Computed values

| Crystal | Symmetry | Case | Theory | Remark | Result | experimental value |
|---|---|---|---|---|---|---|
| ScPt2Zn | I4/mmm | -2.25% uniaxial strain along [100], other dimensions held | DFT (r2SCAN) | - | mean nearest-neighbour distance 2.729 angstrom; shortest Zn nearest-neighbour distance 2.726 angstrom; maximum distance from Zn to its first-shell neighbors 2.869 angstrom | - |
| NiCuAl₂ | I4̄m2 | - | DFT-PBEsol | - | lowest optical-branch frequency at the BZ center (negative for an imaginary mode) 169.7 cm⁻¹ | - |
| PoO2 | Fm-3m | +2% biaxial strain in the (001) plane | hybrid DFT (HSE06) | - | volume per atom 14 A^3/atom | unstrained PoO2 (Fm-3m): volume 14.93 Å³/atom (diffraction) |
| PbCd₅Te₅S | R3 | - | DFT (LDA) | doubtful: it includes the strain energy of another functional's geometry | mixing enthalpy with respect to R3 PbCd₅S₆ and R3 PbCd₅Te₆ 16.88 meV per atom | - |
| CaNiSe2 | Cmcm | - | DFT (LDA) | - | N(E) within ~0.2 eV of EF 0.510 states/eV per atom | - |
| ZrNbC | R3m | - | DFT-PBEsol | - | ΔHf -0.6 eV per atom | - |
| BePb2S3 | Immm | - | optPBE-vdW | - | calculated energy band gap 0.0 eV | - |
| LaAgInGa₂ | C2 | - | hybrid DFT (HSE06) | - | N(E) within ~0.4 eV of EF 0.233 states/eV per atom | - |